First-principles data

We ran r2SCAN0 on KAlSi3O8 (Cm) and found that its formation energy from the elements is -3.11 eV atom⁻¹. In experiments on KAlSi3O8 (adularia, C2/m), the formation enthalpy is -3954 kJ/mol (298 K).

We ran r2SCAN on CsCl-type CsAu (Pm-3m) and found that its density ρ is 7.01 g/cm3 and its energy of cohesion is 2.41 eV atom⁻¹. In experiments on it, the density is 7.065 g/cm³ (CsCl type).

We ran r2SCAN+rVV10 on ordered Cs0.5K0.5PaSe3 (Fm-3m) and found that its formation energy from the elements is -1.59 eV atom⁻¹.

When As6 Ba3 Mn2 Ni4 (I4/mmm) is calculated with r2SCAN, the net spin moment is 0.00 Bohr magnetons per atom.

When As3 Ca2 Mn2 Pd1 (P6_3/mmc) is calculated with r2SCAN, the formation energy from the elements is -0.97 eV atom⁻¹.

When B2 Ba2 Mg1 O6 (R-3m) is calculated with r2SCAN+rVV10, the mean atomic volume is 12.3 Å^3/atom. When it is measured, the volume is 12.38 Å³/atom (diffraction).

When Ru8B7P (P-6m2) is calculated with r2SCAN, the density ρ is 9.04 g/cm3, the energy of cohesion is 6.42 eV atom⁻¹ and the total density of states (TDOS) at EF is 0.306 per eV per atom.

When nordenskiöldine (CaSn(BO3)2) is calculated with HSE06, the computed Eg (direct) is 6.29 eV, the computed band gap including spin-orbit coupling is 5.91 eV, the density ρ is 4.15 g/cm3 and the energy relative to competing phases is -13 meV per atom. As measured, it has a density of 4.22 g/cm³ (nordenskiöldine, dolomite type, calculated from X-ray cell).

We ran PBE on tetragonal Rh2CoSb and found that its mean atomic volume is 14.8 Å^3/atom.

When O6 Sc1 W2 (P4_2/mnm) is calculated with r2SCAN, the bulk modulus B0 is 256 GPa.

When Al1 Br3 Fr1 H1 (P2_12_12_1) is calculated with HSE06+D3, the formation energy from the elements is -1.27 eV atom⁻¹.

We ran PBE on Na3MnAsCl2 (P4/nmm) and found that its density ρ is 2.89 g/cm3, its energy relative to competing phases is 13 meV per atom and its energy of cohesion is 3.07 eV atom⁻¹.

When As1 Pd1 Rh1 (P-62m) is calculated with r2SCAN, the bulk modulus B0 is 190 GPa.

When Hf3 N4 Nb2 (R-3m) is calculated with r2SCAN, the formation energy from the elements is -1.55 eV atom⁻¹.

When sodium hydroxide (Cmcm) is calculated with r2SCAN, the mean atomic volume is 9.4 Å^3/atom. Measurements on NaOH (P21/m) find a volume of 10.98 Å³/atom (diffraction).

When Cr1 F4 Na1 (P2_1/c) is calculated with r2SCAN, the net spin moment is 0.00 Bohr magnetons per atom.